Task: estimate the DFT-PBEsol result for β-BBO (BBO) (+2% uniaxial strain along [0001]).
Answer: total (electronic + ionic) dielectric constant 8
As measured, unstrained BaB2O4 (β, R3c) has a static permittivity of 8.1 (single crystal, along c, unclamped (constant stress)).

Task: estimate the vdW-DF-cx result for WRu in Imma.
Answer: electronic density of states near the Fermi level (within about 0.2 eV) 1.077 states/eV per atom and mean Fermi velocity ⟨vF⟩ 3.196 10⁵ m/s

Task: estimate the DFT-PBEsol result for orthorhombic Al8CN4S2Si in #38.
Answer: cell volume per atom 14 Å^3/atom

Q: What does MACE-MPA-0 (machine-learned potential) give for orthorhombic AlAs5B4 in #44 (remark: without LO-TO splitting)?
A: The highest phonon wavenumber at q = 0 (without LO–TO splitting) is 495 cm⁻¹.

Q: What does evGW0@PBEsol give for tetragonal AsBaCdF in #129 (+1.5% uniaxial strain along [001])?
A: The calculated direct gap Eg,dir is 1.702 eV.

Q: What does vdW-DF-C09 give for Pb2TiTaO6 in P4/mmm?
A: The electronic density of states near the Fermi level (within about 0.2 eV) is 0.315 states/eV per atom, the spin polarization near the Fermi level is 20.80 % and the maximum spin magnetic moment on a single atom is 0.406 μB.

Q: What does PET-OMat-S (machine-learned potential) give for YAlSi2 in P-3m1?
A: The bulk modulus is 80 GPa.

Task: estimate the DFT-HSE06 result for orthorhombic Ce2Cl5N2 in #65 (at 4 GPa).
Answer: calculated band gap 0.0 eV

Task: estimate the DFT (LDA) result for monoclinic C3HClTe3 in #14 (at 2 GPa).
Answer: electron effective mass 0.82 mₑ

Task: estimate the CHGNet 0.3.0 (machine-learned potential) result for wurtzite zinc telluride (-1.5% biaxial strain in the (11-20) plane).
Answer: cell volume per atom 29 Å^3/atom
Experiment gives unstrained ZnTe (P63mc) a volume of 27.59 Å³/atom (diffraction).

Task: estimate the DFT-HSE06 result for orthorhombic La2Mn4Sn4Y in #71 (at 6 GPa) (remark: not the ground state).
Answer: electronic density of states near the Fermi level (within about 0.4 eV) 0.515 states/eV per atom, spin polarization near the Fermi level -63.32 % and maximum spin magnetic moment on a single atom 4.316 μB

Q: What does DFT-r2SCAN give for rhombohedral CoMn7 in #166 (remark: doubtful)?
A: The cell volume per atom is 15 Å^3/atom.

Q: What does DFT-HSE06 give for cubic C (carbon) in #227?
A: The calculated band gap is 5.3 eV.
Experiment gives it a band gap of 5.5 eV (diamond, bulk).

Q: What does DFT-r2SCAN give for Rb2NaFeBr6 in Fm-3m (on the lattice of Cs2NaFeBr6)?
A: The calculated band gap is 1.3 eV.

Q: What does DFT-r2SCAN give for IrCu in Pm-3m?
A: The magnetic moment is 0.5 Bohr magnetons per atom.

Q: What does DFT (LDA) give for rhombohedral TaS2 (tantalum disulfide) in #166 (remark: doubtful: it includes the strain energy of another functional's geometry)?
A: The heat of formation is -1.2 eV atom⁻¹.
In experiments on TaS2 (P63/mmc), the formation enthalpy is -354 kJ/mol (powder, Kubaschewski's thermochemical tables).

Task: estimate the DFT-PBEsol result for rhombohedral Mn2O3 (manganese(III) oxide) in #148.
Answer: frequency of the lowest Γ-point optical mode (negative values denote imaginary frequencies) -74.18 cm⁻¹

Q: What does DFT-HSE06 give for Cu2ZnGeS2Te2 in C2 (+2.4% biaxial strain in the (001) plane)?
A: The calculated direct gap Eg,dir is 1.017 eV, the strain energy per atom is 7.730 meV atom⁻¹ and the direction-averaged in-plane stress σip (positive for tension) is 2.200 GPa.

Task: estimate the r2SCAN+D3(BJ)-ATM result for Li2SnF6 in P321 (+2% biaxial strain in the (10-10) plane).
Answer: electron effective mass 0.78 mₑ

Q: What does DFT-HSE06 give for MgMo5Se8 in F-43m (remark: doubtful)?
A: The electron effective mass is 0.71 mₑ.

Q: What does DFT (LDA) give for Co4Fe3Ni in P-4m2 (at 3 GPa) (remark: doubtful)?
A: The cell volume per atom is 10 Å^3/atom.

Task: estimate the optB88-vdW result for GeSb2Se4 in I-4m2 (remark: without LO-TO splitting).
Answer: highest phonon wavenumber at q = 0 (without LO–TO splitting) 131 cm⁻¹

Task: estimate the MN12-SX result for orthorhombic C2N2S2 (thiocyanogen) in #19.
Answer: calculated band gap 3.8 eV

Task: estimate the DFT (LDA) result for tetragonal AlSr2Zn7 in #115.
Answer: cell volume per atom 19 Å^3/atom